CrO6Y2 [P42/nnm] by r²SCAN → volume 13.5 A^3/atom
Cu6Mn2S5 [Cc] by r²SCAN → volume 16.6 A^3/atom
As2Rb2Zr [P42/mcm] by r2SCAN+rVV10 → volume 36.1 A^3/atom
CoPt8 [I4/mmm] by r²SCAN → volume 14.9 A^3/atom
AlGeO3 [P-31m] by r2SCAN0 → volume 11.4 A^3/atom
Ge2MoN4 [P63/mmc] by r²SCAN → volume 11.5 A^3/atom
HfMo6Nb5 [P-3m1] by r²SCAN → volume 16.9 A^3/atom
rock-salt barium oxide [Fm-3m] by HSE → volume 21.1 A^3/atom
HgO3Sb [P41212] by r²SCAN → volume 14.2 A^3/atom
Be2Te3Zn [Cmc21] by HSE → volume 24.4 A^3/atom
GaH2Tb [Cmcm] by r²SCAN → volume 12.0 A^3/atom
AgAl2GaSb2Te2 [P-4m2] by r2SCAN+rVV10 → volume 29.6 A^3/atom
Ag2Br [Cmcm] by rev-vdW-DF2 → volume 23.0 A^3/atom
GeS3Sc [P-31m] by r2SCAN+rVV10 → volume 22.0 A^3/atom
NaSb [P21/c] by r2SCAN+rVV10 → volume 29.0 A^3/atom [measured: volume 29.80 Å³/atom (diffraction)]
lithium monosilicide [I41/a] by r²SCAN → volume 15.6 A^3/atom [measured: volume 15.70 Å³/atom (293 K, diffraction)]